First-principles data

crystal; space group; case; functional; remark; result; observed
VMo2TaS8; Pmm2; Cr substituting for Mo (site 2 of 2), 1 in 4; r2SCAN+D3(BJ); -; "cell length a 3.211 Å; unit cell dimension b 12.12 Å; c-axis lattice parameter 5.560 Å; doped-site bond distance d_avg, averaged over the 6 nearest neighbours 2.367 Å; relative change in volume per atom -0.211 %"; -
AlInAg2Pd2Zr2; P-4m2; -; DFT-PBEsol; -; near-Fermi-level density of states (DOS, window half-width ≈ 0.4 eV) 0.421 states/eV per atom; -
Zn4CoZr; Pmma; -; r2SCAN+rVV10; -; near-Fermi-level density of states (DOS, window half-width ≈ 0.4 eV) 0.464 states/eV per atom; -
Al4Te3SSe2; Cm; -; DFT-r2SCAN; -; cell volume per atom 31.9 A^3/atom; -
LiRbBr2; P4/nmm; -; TASK; -; electron effective mass 0.43 mₑ; -
Fe5SiGe2; I4/mmm; -; MACE-MPA-0 (machine-learned potential); -; "Hill shear modulus 86.61 GPa; VRH Young's modulus 225.0 GPa; highest Gamma-point phonon wavenumber of the calculated cell 303.3 1/cm; energy of mixing ΔE_mix (reference states: Fe5Si3 and Fe5Ge3, both in space group Im-3m) 18.45 meV/atom; Poisson's ratio (Hill) 0.299; polycrystalline longitudinal elastic wave velocity vl 6.091 km s⁻¹"; -
Si3Ge2Sn; Pm; neutral Sn vacancy defect (next to 1 Ge and 3 Si), 24-atom cell, from the pure elements; DFT-PBEsol; -; defect formation energy 1.34 eV; -
thallium(I) triiodide; Pnma; -; DFT-HSE06; -; "cell length a 10.63 Å; unit cell dimension b 6.572 Å; c-axis lattice parameter 9.915 Å; volumetric mass density 5.609 g/cm^3; mean nearest-neighbour distance 3.079 Å; minimum atomic pair distance r_min 2.824 Å"; a = 10.599, b = 6.419, c = 9.436 Å (diffraction cell quoted from ICSD 61349, on the paper's own axes)
Bi4Y3La5As2Te2; Cm; -; MACE-MPA-0 (machine-learned potential); -; cell volume per atom 32.5 A^3/atom; -
K2RbFrBrCl3; Pm; -; DFT-PBEsol; -; "Hill shear modulus 7.83 GPa; VRH Young's modulus 20.17 GPa; highest Gamma-point phonon wavenumber of the calculated cell 147.9 1/cm; energy of mixing ΔE_mix (reference states: FrRbK2Cl4 and FrRbK2Br4, both in space group P2/m) 1.648 meV/atom; Poisson's ratio (Hill) 0.288; polycrystalline longitudinal elastic wave velocity vl 2.821 km s⁻¹"; -
Zn2NbTi; P4/mmm; neutral Zn vacancy defect, 32-atom cell, from the pure elements; DFT-r2SCAN; -; defect formation energy 2.57 eV; -
Ba2MgF6; P-3m1; (10-10) surface, 14.9 Å film; HSE12+SOC; -; electron affinity (EA) 0.46 eV; -
SnPtSc; F-43m; (110) slab, 11.2 Å film; DFT-HSE06; doubtful: it includes the strain energy of another functional's geometry; surface energy 1.30 J/m^2; -
TlBr2I; P63/mmc; Te on the I site, 1 in 8; SCAN+rVV10; -; "calculated widest gap in the density of states around EF 0.879 eV; calculated energy of the lowest unoccupied state relative to the highest occupied state 0.000 eV"; -
Pt6MnTi5; Immm; (001) slab, 5.9 Å film; DFT-r2SCAN; doubtful; calculated band gap 0.00 eV; -
Hg2NiTeO6; R-3; neutral Hg vacancy, 40-atom cell, from the pure elements; BEEF-vdW; "not the ground state; doubtful: it includes the strain energy of another functional's geometry"; defect formation energy 1.77 eV; -
Cu5Pt2Ge; Pbam; -; DFT-PBEsol; -; lowest q = 0 optical phonon frequency ν_opt (minus sign if imaginary) 50.71 1/cm; -
PbIn2F4; -; neutral Pb vacancy defect in a sheet, 28-atom cell; r2SCAN+rVV10; doubtful; electron affinity (EA) 4.69 eV; -
TaVO4; P21/c; (001) slab, 5.0 Å film; DFT-r2SCAN; -; valence band maximum below the vacuum level 4.91 eV; -
YPtAg; -; (010) film, about 14 Å thick (on the ordered crystal's own axes); DFT-r2SCAN; -; E_vac − EF 2.61 eV; -
bismuth selenobromide; P63mc; nanosheet, 4 layers; HSE06+D3; doubtful: two programs disagree under rev-vdW-DF2; calculated minimum vertical band gap 1.401 eV; BiSeBr (Pnma): smallest direct gap = 1.54 eV (film, room-temperature photoluminescence peak)
Pd7Sr3Si2; C2/m; As on the Si site, 1 in 6; DFT-r2SCAN; -; "cell length a 9.936 Å; unit cell dimension b 5.735 Å; c-axis lattice parameter 8.825 Å; doped-site bond distance d_avg, averaged over the 6 nearest neighbours 2.483 Å; relative change in volume per atom 0.583 %"; -
hexagonal magnesium boron nitride; -; Fe on the B site, 1 in 8; DFT-PBEsol; -; "calculated widest gap in the density of states around EF 0.568 eV; calculated energy of the lowest unoccupied state relative to the highest occupied state 0.000 eV"; -
TaHfS2Te2; P3m1; neutral Ta self-interstitial, 24-atom cell; r2SCAN+D3(BJ); -; near-Fermi-level density of states (DOS, window half-width ≈ 0.4 eV) 0.344 states/eV per atom; -